PET-OMAD-S (machine-learned potential) run on Sr2Cu3O5 (Immm), -2% biaxial strain in the (100) plane finished: energy relative to the unstrained cell = 10.09 meV/atom, mean in-plane stress, positive in tension = -6.792 GPa
revPBE+D3(BJ) run on BaB6 (Pm-3m) finished: lowest optical phonon at the zone centre (negative if imaginary) = 200.3 cm⁻¹
DFT (r2SCAN) run on SnGeO4 (Pnc2), +1.5% biaxial strain in the (001) plane finished: volume = 10.7 Å³ per atom
DFT (LDA) run on HgYCsSe3 (Cmcm, #63), +2% biaxial strain in the (001) plane, other dimensions held finished: calculated band gap = 1.33 eV [experiment: unstrained HgYCsSe3 (Cmcm): band gap = 2.54 eV (single crystal, (001) face, single-crystal optical absorption)]
PET-OMat-S (machine-learned potential) run on BaHg (Pm-3m) finished: volume = 37.7 Å³ per atom
RPBE run on CrCuO2 (C2/m, #12), at 20 GPa finished: largest spin moment on one atom = 2.450 μB [experiment: CrCuO2 (R-3m): ordered moment = 2.8 μB (for Cr, give or take 0.2, the largest moment of an elliptical helix, at 5 K, by neutron diffraction, on a single crystal)]
DFT-PBE run on TiLuO3Cl (C2/m, #12), -1.6% biaxial strain in the (010) plane finished: energy relative to the unstrained cell = 4.092 meV/atom, mean in-plane stress, positive in tension = -2.636 GPa
DFT-PBE run on VTaO5 (I4mm, #107) finished: volume = 17.3 Å³ per atom [experiment: VTaO5 (Pnma): volume = 16.19 Å³/atom (diffraction)]